Q: What does OFR2 give for calcium metagermanate perovskite [Pnma, no. 62]?
A: The calculated E_gap is 2.37 eV.

Task: estimate the r2SCAN+D3(BJ) result for Hf3 Te2 [I4/mmm, no. 139].
Answer: cell volume per atom 24.7 A^3/atom

Q: What does r²SCAN give for Ag1 Al4 [R-3m, no. 166]?
A: The room-temperature resistivity is 4.9 uOhm cm.

Q: What does r²SCAN give for Au2 Mg1 Sc1 [Fm-3m, no. 225]?
A: The λ is 0.461 and the average distance an electron travels between collisions at room temperature is 7.518 nm.

Q: What does r²SCAN give for Cd1 Hg1 Se1 Te3 Zn2 [Cm, no. 8] (+2% equibiaxial strain in (001)) (remark: without LO-TO splitting)?
A: The highest Γ-point phonon frequency is 176 cm^-1.

Task: estimate the r2SCAN+rVV10 result for Co2 Ni1 W1 [P4/mmm, no. 123].
Answer: mean magnitude of the group velocity on the Fermi surface 2.488 10⁵ m/s

Task: estimate the HSE result for Ba4 Ge1 P1 [P4/mmm, no. 123] (strained +5.4% in shear between [110] and [001]) (remark: without LO-TO splitting).
Answer: highest Γ-point phonon frequency 187 cm^-1

Task: estimate the r2SCAN+rVV10 result for Ni1 Sc2 Si2 Zn1 [Pmm2, no. 25].
Answer: cell volume per atom 15.6 A^3/atom

Task: estimate the r2SCAN+SOC result for Al1 Fe2 Mo1 [Fm-3m, no. 225] (remark: not the ground state; doubtful).
Answer: DOS near EF (about ±0.2 eV) 1.030 states/eV per atom, maximum local spin moment 2.132 μB and largest magnitude of the atomic orbital moment μL 0.066 μB

Task: estimate the HSE result for Al1 As2 Ga4 P3 [R3m, no. 160] (-3% equibiaxial strain in (10-10)).
Answer: calculated E_gap 1.65 eV

Q: What does GGA-PBEsol give for Au1 Cu1 Ga2 O4 [P-6m2, no. 187]?
A: The cell volume per atom is 11.4 A^3/atom.

Task: estimate the GAM result for Ni2 Si2 Zr1 [I4/mmm, no. 139] (-0.75% equibiaxial strain in (110)).
Answer: cell volume per atom 12.9 A^3/atom
In the lab, unstrained Ni2 Si2 Zr1 (I4/mmm) shows a volume of 13.61 Å³/atom (diffraction).

Q: What does EAM (force field) give for Au3 Cu1 [I4/mmm, no. 139] (+2.4% equibiaxial strain in (100))?
A: The lowest q = 0 optical phonon frequency ν_opt (minus sign if imaginary) is 75.19 cm^-1.

Q: What does PET-OMAD-S (machine-learned potential) give for Mg4 N6 Nb1 Ta1 [C2, no. 5]?
A: The Hill shear modulus is 70.79 GPa, the Hill Young's modulus EH is 183.4 GPa, the maximum phonon frequency at Γ (simulation cell) is 781.3 cm^-1, the mixing enthalpy with respect to C2/c Mg2TaN3 and C2/c Mg2NbN3 is 0.337 meV/atom, the polycrystalline Poisson's ratio ν (Hill average) is 0.295 and the isotropic aggregate VP is 6.875 km s⁻¹.

Q: What does r2SCAN+D3(BJ) give for Bi2 S2 Se1 [R-3m, no. 166] (under uniaxial strain of +0.8% in the [1-100] direction)?
A: The cell volume per atom is 27.2 A^3/atom.

Q: What does GGA-PBEsol give for P1 Pd1 Y1 [F-43m, no. 216]?
A: The stiffness matrix element C44 is 40.52 GPa, the polycrystalline Poisson's ratio ν (Hill average) is 0.358, the isotropic aggregate VP is 5.041 km s⁻¹, the shear sound speed (polycrystalline) is 2.373 km s⁻¹ and the Debye temperature from elastic constants is 294.7 K.